Calculated properties

Calculations on Ba₂GeP₂ [#14] with DFT-HSE06 yield a lattice thermal conductivity (LTC) along the highest-LTC direction, HSE06-BTE, 300 K of 1.94 W/(m K).
Calculations on CaAl₄O₇ [#15] (temperature: 300, mass of: Ca, mass: 87.6) with Boltzmann equation in r²SCAN, with Ca's mass set to 87.6 yield an orientation-averaged phonon thermal conductivity at 300 K from the Boltzmann transport equation using r²SCAN and a modified mass for one element of 8.21 W/(m K), a phonon thermal conductivity κ_ph in the highest-κ direction at 300 K, from the Boltzmann equation with r2SCAN and a modified mass for one element of 10.33 W/(m K), a lattice thermal conductivity along the least conductive direction at 300 K (BTE, r2SCAN, one element's atomic mass modified) of 6.97 W/(m K), a ratio of κ_ph along the most conductive direction to that along the least conductive at 300 K with one element assigned a different mass (Boltzmann transport, r²SCAN meta-GGA) of 1.48, a κ_lat (avg., isotopically pure, 300 K, r2SCAN-BTE, mass of one element modified) of 8.26 W/(m K) and an average frequency-normalised phonon broadening at 300 K from Boltzmann transport in r2SCAN with a modified mass for one element of 1.21 %.
With DFT-HSE06, we obtain for K₂SnTe₅ [#140] a calculated min. direct gap of 1.05 eV.
Calculations on Na2Bi4O7 [C2/c] with Boltzmann equation in r²SCAN yield an off-diagonal share of the lattice thermal conductivity at 300 K from r2SCAN Boltzmann transport of 25.82 %, a κ_L,max/κ_L,min at 300 K (r2SCAN, BTE) of 1.86, a lowest principal lattice thermal conductivity at 300 K from the phonon Boltzmann equation with r2SCAN force constants of 0.82 W/(m K), a r2SCAN Boltzmann-equation mean phonon linewidth relative to frequency at 300 K of 4.75 % and an avg. lattice thermal conductivity (LTC) at 300 K with the r2SCAN meta-GGA of 1.16 W/(m K).
Calculations on Zr₃Al₃C₅ [#194] (wavelength: 555, thickness: 200) with PBEsol, from the optical spectrum yield a free-carrier plasma energy of 3.40 eV.
With Boltzmann equation in r²SCAN, we obtain for SnS₂ [#227] an off-diagonal share of the lattice thermal conductivity at 300 K from r2SCAN Boltzmann transport of 4.89 %, a κ_L,max/κ_L,min at 300 K (r2SCAN, BTE) of 1.00, a lowest principal lattice thermal conductivity at 300 K from the phonon Boltzmann equation with r2SCAN force constants of 6.53 W/(m K), a r2SCAN Boltzmann-equation mean phonon linewidth relative to frequency at 300 K of 1.93 % and a direction-averaged lattice contribution to the thermal conductivity at 300 K from Boltzmann transport theory at the r2SCAN level of 6.53 W/(m K). Experiment gives SnS2 (P-3m1) a thermal conductivity of 3.45 W/(m K) (nanostructure, 16 nm, in the basal plane, 295 K, microfabricated thermoelectric measurement platform).
With DFT-r2SCAN, we obtain for Y₂Pt₃Ge₅ [#36] a formation energy from the elements of -0.81 eV per atom.
With r²SCAN+rVV10, we obtain for the (111) facet of Hg₂SiF₅ [#8] a γ_surf of 0.29 J/m2.
Calculations on Sr₅Sb₂O₂ [#46] with r²SCAN+rVV10, without spin-orbit coupling, over all directions yield a m_e* of 0.44 m_0.
With DFT-r2SCAN, we obtain for SnGeO₄ [#65] a net magnetic moment μ of 0.00 μ_B/atom.
Calculations on Cu₅Ge [#155] with DFT-r2SCAN yield a density of 9.02 g/cm^3, an energy above the lowest-energy combination of other phases of 5 meV per atom, an E_coh of 3.88 eV per atom and a N(E_F) of 0.29 per eV per atom.
Calculations on Ba₃Lu₄O₉ [#146] with r²SCAN, of the electrons alone, at long wavelengths yield an optical birefringence of 0.034 and a refractive index of 1.999.
Calculations on CuHgMn₂O₆ [#2] with r²SCAN+U (remark: without LO-TO splitting) yield a highest optical phonon frequency at Γ of 684 cm-1.
Calculations on EuIrZn2 [Cmcm] with DFT-r2SCAN yield an atomic volume of 19.5 Å³/atom.
Calculations on the (21-32) facet of CaAg₃Ga₂ [#191] with DFT-r2SCAN yield a work function φ of 3.86 eV.
Calculations on GdAlO₃ perovskite [#62] with DFT-HSE06 yield a calculated min. direct gap of 6.83 eV. As measured, it has an optical gap of 7.08 eV (host exciton energy).
Calculations on La₂CuSb₄ [#115] with DFT-r2SCAN yield a reflectance at a wavelength of 58.4 nm from time-dependent density functional theory of 1.7 %, a reflectance at a wavelength of 30.4 nm from time-dependent density functional theory of 0.21 %, an attenuation length at a wavelength of 58.4 nm from time-dependent DFT of 20.0 nm and an attenuation length at a wavelength of 30.4 nm from time-dependent DFT of 39.8 nm.
With DFT-r2SCAN, we obtain for SmAlO₃ [#62] a density of 7.17 g/cm^3 and an energy above the lowest-energy combination of other phases of -39 meV per atom. In experiments on it, the density is 7.18 g/cm³ (perovskite).
With G0W0 with spin-orbit coupling, we obtain for Ca₂Nb₂O₇ [#12] a calculated bandgap energy of 6.56 eV. When Ca2Nb2O7 (phase not stated) is measured, the band gap is 4.3 eV (powder).
With DFT-r2SCAN, we obtain for ThCo₂B₂ [#139] a density of 9.80 g/cm^3, an energy above the lowest-energy combination of other phases of -58 meV per atom, an E_coh of 6.01 eV per atom and a N(E_F) of 0.33 per eV per atom.
With PBEsol, with independent particles, we obtain for Ca₂PdGa₇ [#115] (gap: HSE06, wavelength: 193, period: 100, width: 30, height: 150) an index of refraction of the film at 193 nm of 0.75 and an extinction coefficient k of the film at 193 nm of 2.11.
With r²SCAN+D4, we obtain for HfZrSeS₅ [#6] a bulk modulus of 38 GPa.
With DFT-HSE06, we obtain for Cr₆O₁₁ [#2] a formation energy from the elements of -2.00 eV per atom.
With HSE06+D3, we obtain for In₂SbAs [#122] a calculated min. direct gap of 0.54 eV, a calculated band gap including spin-orbit coupling of 0.35 eV, a density of 5.86 g/cm^3 and an energy above the lowest-energy combination of other phases of 11 meV per atom. When InAs0.50Sb0.50 (alloy, zinc blende, F-43m) is measured, the band gap is 0.11 eV (film, 5 K, magneto-infrared transmission).
With DFT-r2SCAN, we obtain for wurtzite-derived Mg₂SbN₃ a G of 65 GPa and an E of 165 GPa.
With DFT-r2SCAN, we obtain for Ti4V3Mn5 [Amm2] a formation energy from the elements of -0.14 eV per atom.
Calculations on Sc₂ZnS [#63] with isotropic Eliashberg theory in r²SCAN yield an isotropic Eliashberg T_c (r2SCAN, SOC-corrected where applicable) of 0.8 K.
Calculations on the (001) facet of Ca₅Sn₃O [#140] with DFT-r2SCAN yield a γ_surf of 0.76 J/m2.
Calculations on Rb₄NaNb₅O₁₅ [#6] with r²SCANh (remark: without LO-TO splitting) yield a highest optical phonon frequency at Γ of 899 cm-1.
With anisotropic Eliashberg theory in PBEsol, we obtain for TiVPbC [P-3m1] a critical temperature within the anisotropic Migdal–Eliashberg formalism of 0.4 K.
Calculations on Al₂TiO₅ [#62] with DFT-r2SCAN yield a formation energy from the elements of -3.02 eV per atom. In experiments on Al2TiO5 (Cmcm), the formation enthalpy is -629.9 kcal/mol, or -3.414 eV/atom (298 K).
With r²SCAN+U, we obtain for Fe₂(SeO₄)₃ [#14] a formation energy from the elements of -1.02 eV per atom.